Computed values

We ran PBEsol on Ba2O9Sn3Sr in Cmmm, orthorhombic and found that its V/N is 13.8 A^3/atom.
We ran PBE on KO9W3 in P6mm, hexagonal and found that its V/N is 14.3 A^3/atom.
When Al4MgO8Zn in F-43m, cubic (ε_biax = +1.5% in the (001) plane) is calculated with PBE, the V/N is 9.9 A^3/atom.
When CaVSi2O7 in Cmcm is calculated with PBE+U, the V/N is 12.3 A^3/atom.
When Ge2HfRu2Sr in Pmn21, orthorhombic is calculated with PBE, the V/N is 19.5 A^3/atom.
We ran rev-vdW-DF2 on Re2SnTe8W in Pm, monoclinic (at a pressure of 4 GPa) and found that its V/N is 24.4 A^3/atom.
When SSe3W2 in Cm, monoclinic (ε_biax = -3% in the (100) plane) is calculated with PBE+D3(BJ), the V/N is 18.5 A^3/atom.
We ran SevenNet-0 (machine-learned potential) on Cu2AsBr in P3m1 and found that its V/N is 20.6 A^3/atom.
We ran PBE+D3(BJ) on ReS8W3 in P-6m2, hexagonal and found that its V/N is 17.3 A^3/atom.
We ran SevenNet-l3i5 (machine-learned potential) on GaO3Y in C2/m, monoclinic and found that its V/N is 13.8 A^3/atom.
When TiSnS4 in Imma (-3% biaxial strain in the (001) plane) is calculated with PBE, the V/N is 21.7 A^3/atom.
When CoNi2PtSi4 in Pm, monoclinic (+0.8% strain applied along the [100] axis) is calculated with SevenNet-0 (machine-learned potential), the V/N is 12.9 A^3/atom.
When AlGaIn2N4 in Cm, monoclinic is calculated with GFN1-xTB (tight binding), the V/N is 14.8 A^3/atom.
When NbW in Cmme, orthorhombic is calculated with PBEsol, the V/N is 16.6 A^3/atom.
We ran PBEsol on Cd3ZnSe4 in Pm and found that its V/N is 26.7 A^3/atom.
When Ti5C2N3 in R-3m (-2% biaxial strain in the (0001) plane) is calculated with MACE-MPA-0 (machine-learned potential), the V/N is 9.5 A^3/atom.
When VPtS4 in P2/m (at 6 GPa) is calculated with CHGNet 0.3.0 (machine-learned potential) (remark: doubtful: it relaxed to a cell whose proportions differ from the given one's by over 8%), the V/N is 16.4 A^3/atom.
We ran SevenNet-l3i5 (machine-learned potential) on PdPt3Zn4 in Pmm2, orthorhombic (ε_biax = +0.75% in the (001) plane) and found that its V/N is 14.9 A^3/atom.
When Ag3Li in P63/mmc, hexagonal (ε_biax = +1% in the (0001) plane) is calculated with PBE, the V/N is 17.4 A^3/atom.
We ran PBEsol on PbSiTi2 in P-6m2, hexagonal (ε_biax = -1% in the (0001) plane) and found that its V/N is 19.0 A^3/atom.
When YLuAl2O6 in P-3m1 (+2.4% uniaxial strain along [0001]) is calculated with MACE-MPA-0+D3(BJ) (machine-learned potential), the V/N is 11.6 A^3/atom.
When Al3NiPt in P3m1, trigonal (at a pressure of 16 GPa) is calculated with r²SCAN, the V/N is 13.5 A^3/atom.
We ran MACE-MPA-0 (machine-learned potential) on epsilon-NTi2 in P42/mnm, tetragonal (ε_biax = -2.4% in the (001) plane) and found that its V/N is 11.9 A^3/atom. Experimentally, unstrained NTi2 (P42/mnm) has a volume of 12.37 Å³/atom (diffraction).
When FeLuMo2O8 in P1, triclinic is calculated with PBE+U, the V/N is 12.2 A^3/atom.